Calculated properties

compound; space group; system; theory; remark; calculated band gap [eV]; measured
(110)-oriented monoclinic Rb₃BAs₂ surface; C2/c; film 13.0 angstroms in thickness; PBEsol; -; 1.19; -
(110)-oriented tetragonal Ca₄FeO₅ surface; I4/m; film 10.4 angstroms in thickness; HSE06; doubtful; 1.17; -
(010)-oriented monoclinic Ag₂HgGeSSe₃ surface; Cm; film 12.4 angstroms in thickness; HSE06; -; 1.53; -
U2AsN2; P-3m1; (11-20) surface, 3.8 Å film; LDA; -; 0.00; -
rhombohedral La₂Y₃; R3̄m; -; HSE06; -; 0.00; -
monoclinic PtAuAl₂; P2₁/c; -; MS1; -; 0.00; -
(110)-oriented tetragonal HfAuIn surface; I4/mmm; film 7.2 angstroms in thickness; HSE12; -; 0.00; -
orthorhombic LaIn₂S₄; Cmmm; -; AM05; -; 0.00; -
WB2; R-3m; (10-11) surface, 12.3 Å film; HISS+SOC; -; 0.00; bulk WB2 (P63/mmc): band gap 0 eV (metallic, no gap)
(100)-oriented tetragonal Cs₂GeCl₅Br surface; I4mm; film 14.7 angstroms in thickness; HISS; -; 3.82; -
hexagonal ZrSeTe; P6₃mc; -; optB86b-vdW; -; 0.00; -
AgInSe2; Pna21; (100) surface, 3.7 Å film; HSE06; -; 2.91; bulk AgInSe2 (chalcopyrite, I-42d): band gap 1.24 eV
(001)-oriented trirutile NiTa₂O₆ surface; -; film 4.5 angstroms in thickness; HSE06; -; 2.28; -
tetragonal YGaAl₂; P4/mmm; -; HSE06; -; 0.00; -
MgLaSn; I4/mmm; -; HISS; -; 0.00; -
Zr2CoGa; P21/m; (010) surface, 7.5 Å film; r2SCAN+rVV10; -; 0.00; -